{"formula": "hexagonal AsS2", "sg": "P6_3/mmc", "xc": "rev-vdW-DF2", "volume per atom [Å3/atom]": 19.2}
{"formula": "LaNiO3", "sg": "R-3c", "xc": "r2SCAN meta-GGA", "volume per atom [Å3/atom]": 11.1, "expt.": "volume 11.25 Å³/atom (diffraction)"}